As measured, BaHgSe2 (Pmc21) has a volume of 30.76 Å³/atom (153 K, diffraction). Calculations on orthorhombic BaHgSe2 in Pmc2_1 with r2SCAN meta-GGA yield a volume of 32 Å³/atom.
With r2SCAN meta-GGA, we obtain for tetragonal Co2Pt2Rh in P4_12_12 a computed energy band gap of 0.0 eV.
Calculations on hexagonal Co3Li2NbO8 in P6_3mc with r²SCAN+U yield a magnetic moment per atom of 0.0 μB per atom.
Calculations on hexagonal B6Nb2U in P6/mmm with DFT (PBE) yield a volume of 10 Å³/atom.
With r2SCAN meta-GGA, we obtain for rhombohedral Dy3S6Sc in R-3 a formation energy from the elements of -2.3 eV per atom.
Calculations on orthorhombic Br2Cl13Li11Mn2 in Immm with r²SCAN+U+rVV10 yield a formation energy from the elements of -1.9 eV per atom.
When MgSnN2 (alloy, Fm-3m) is measured, the band gap is 2.3 eV. With HSE06 hybrid DFT, we obtain for rhombohedral magnesium tin nitride in R-3m a computed smallest valence-to-conduction band separation at the same k-point of 3.36 eV.
With r2SCAN meta-GGA, we obtain for tetragonal beryllium telluride in P4/nmm a volume of 25 Å³/atom.
When Na3SbO4 (phase not stated) is measured, the formation enthalpy is -352 kcal/mol (298 K). Calculations on monoclinic sodium orthoantimonate in P2/c with DFT (PBE) yield a formation energy from the elements of -1.6 eV per atom.
With r²SCAN+rVV10, we obtain for monoclinic manganese molybdate in C2/m a volume of 10 Å³/atom.
Calculations on trigonal Br6MnRu in P-31m with r²SCAN+U yield a calculated density of 4.27 g/cm^3.
Calculations on monoclinic AlGeO4Rb in Cc with DFT (PBE) yield a magnetic moment per atom of 0.0 μB per atom.
With PBEsol, Reuss's bound at 300 K, we obtain for tetragonal KOH·2H2O in P4mm a BR (300 K, PBEsol) of 10.7 GPa.
In experiments on Se (hexagonal tellurium structure), the band gap is 1.8 eV (298 K). Calculations on trigonal selenium in P-3m1 with HSE06 hybrid DFT yield a computed energy band gap of 0.5 eV.
With r²SCAN+U, we obtain for orthorhombic FeLiO4Si in Pna2_1 a formation energy from the elements of -2.4 eV per atom.
Experimentally, CoCr2O4 (Fd-3m) has a saturation moment per atom of 0.0257 μB (spinel). Calculations on spinel cobalt chromite with r²SCAN+U+rVV10 yield a magnetic moment per atom of 0.4 μB per atom.
Calculations on hexagonal Pt2RhSc3Sn3 in P-62m with DFT (PBE) yield a volume of 19 Å³/atom.
Calculations on monoclinic sulfur dichloride in P2_1 with HSE06 hybrid DFT yield a computed smallest valence-to-conduction band separation at the same k-point of 2.93 eV.
With r²SCAN+rVV10, we obtain for Zn(NO3)2 in R-3 a volume of 11 Å³/atom.
With DFT (PBE), we obtain for orthorhombic GaY in Cmcm a calculated density of 5.46 g/cm^3, a formation energy with respect to competing phases of -49 meV atom⁻¹, a cohesive energy (E_coh) of 4.08 eV per atom and a density of states at the Fermi level of 0.94 per eV per atom.
With r2SCAN meta-GGA, we obtain for trigonal As3LuY2 in P-3m1 a formation energy from the elements of -1.8 eV per atom.
With r2SCAN meta-GGA, we obtain for Mg2IrAg in Fm-3m a calculated density of 9.04 g/cm^3, a cohesive energy (E_coh) of 3.65 eV per atom and a density of states at the Fermi level of 0.33 per eV per atom.
With DFT (PBE), we obtain for tetragonal Cl2CoO2Sr2 in I4/mmm a volume of 18 Å³/atom.
Calculations on orthorhombic CuRb2S4Ta in Fddd with HSE06 hybrid DFT yield a computed smallest valence-to-conduction band separation at the same k-point of 3.58 eV, a calculated density of 3.84 g/cm^3 and a formation energy with respect to competing phases of -11 meV atom⁻¹.